Computed values

zinc-blende Si<sub>0.5</sub>Ge<sub>0.5</sub> by PBEsol => bulk modulus 81 GPa
orthorhombic ordered Sn<sub>0.5</sub>Ge<sub>0.5</sub>O<sub>2</sub> (#65), +1% (001) biaxial strain by PET-OMat-S (machine-learned potential) => energy relative to the unstrained cell 1.980 meV/atom, mean in-plane stress, positive in tension 2.765 GPa
orthorhombic ordered Sn<sub>0.5</sub>Si<sub>0.5</sub>O<sub>2</sub> (#65), +1.5% equibiaxial strain in (010), other strain components zero by PBEsol => lowest optical phonon at the zone centre (negative if imaginary) 159.0 cm⁻¹, mean electronic relative permittivity 4.239, long-wavelength refractive index (mean over directions) 2.059
hexagonal LiCo<sub>6</sub>P<sub>4</sub> (#187), -3% (11-20) biaxial strain by PBE => strain normal to the (11-20) plane 2.460 %
rhombohedral ordered In<sub>1.5</sub>Ga<sub>0.5</sub>S<sub>3</sub> (#146) by MACE-MPA-0 (machine-learned potential) => elastic constant C44 15.59 GPa, Poisson's ratio (Hill average) 0.373, longitudinal speed of sound in a polycrystal 4.747 km/s, transverse speed of sound in a polycrystal 2.134 km/s, elastic Debye temperature 257.1 K
NbSnSe<sub>4</sub>, two-dimensional crystal, lattice parameters set to VSnSe<sub>4</sub> values by PBE => work function 5.13 eV
monoclinic Al<sub>2</sub>B<sub>3</sub>N<sub>3</sub>P<sub>2</sub> (#8), at 10 gigapascals by LDA => electron effective mass 0.44 electron masses
tetragonal ordered AlP<sub>0.6</sub>As<sub>0.4</sub> (#119) by HSE06 => calculated smallest direct gap 2.346 eV
trigonal Se (#152) by HSE06 => calculated smallest direct gap 1.180 eV; vs expt.: smallest direct gap = 1.95 eV (at an unstated temperature)
cubic K<sub>2</sub>SeBr<sub>6</sub> (#225) by r2SCAN => bulk modulus 15 GPa; vs expt.: bulk modulus = 16.7 GPa
tetragonal Cs<sub>2</sub>Cu<sub>2</sub>TiSe<sub>4</sub> (#132), at 2 gigapascals by PBE => electron effective mass 0.75 electron masses
ilmenite-type LiNbO<sub>3</sub> by rSCAN => calculated band gap 4.38 eV; vs expt.: LiNbO3 (R3c): optical gap = 3.78 eV
Sn4TeS3Se4 (P3m1) by PBEsol => electron effective mass 0.40 electron masses
La2TiGaO6 (R-3) by PBEsol => density 6.845 g/cm³, mean distance to the nearest neighbour 2.067 Å, lattice constant a 5.608 Å, lattice constant c 13.13 Å, mean distance from the Ga site to its 6 nearest neighbours 1.978 Å
trigonal MnSnNSb (#156) by PBEsol => magnetic moment 0.74 μB per atom
tetragonal BaZnAsF (#129) by PBEsol+D3(BJ) => volume 20.1 Å³ per atom